Calculated properties

| compound | space group | system | functional | remark | calculated band gap [eV] | experiment |
|---|---|---|---|---|---|---|
| Zr2HfTiO8 | Immm | +1.6% (001) biaxial strain | RPBE | - | 2.56 | - |
| Li2PNbS6 | R3 | +1% [1-100] uniaxial strain | PBE0@PBE | - | 2.11 | - |
| InAlO3 | P63/mmc | - | DFT-PBEsol | - | 2.27 | - |
| Sc3Y2N5 | Immm | - | hybrid DFT (HSE06) | - | 0.92 | - |
| cubic Li3Bi | - | (001) biaxial strain, ε∥ = +2.4%, ε⊥ = 0 | GW (G₀W₀@PBE) | - | 0.82 | unstrained Li3Bi (Fm-3m): band gap = 0.7 eV (thermal gap) |
| ordered HgSe0.5Te0.5 | P3m1 | - | PBE0 | doubtful: the cells may be in different spin or electronic states, so their differences needn't come from the stated change | 0.64 | - |
| 1T-SnSe2 | P-3m1 | +3% shear strain between [1-100] and [11-20] | HSE06@PBE | - | 0.79 | unstrained SnSe2 (1T layered hexagonal (trigonal), P-3m1): band gap = 1.0 eV (optical absorption) |
| CoNiCu2 | P4mm | (001) biaxial strain, ε∥ = -3.6%, ε⊥ = 0 | DFT-PBEsol | - | 0.00 | - |
| ordered Al0.25Ga0.75N | Cc | - | HSE06@PBE | - | 3.75 | Al0.25Ga0.75N (alloy, P63mc): band gap = 3.95 eV (film, 106 nm, 300 K, spectroscopic ellipsometry) |
| Ti2NbVSi4 | Pmmm | +3% (001) biaxial strain | DFT (r2SCAN) | - | 0.00 | - |
| cadmium thiogallate (CdGa2S4) | - | - | HSE06@PBE | - | 3.27 | band gap = 3.44 eV |
| Sn2OF2 | C2/m | -0.8% (100) biaxial strain | hybrid DFT (HSE06) | doubtful: the cell may not be fully relaxed | 3.25 | - |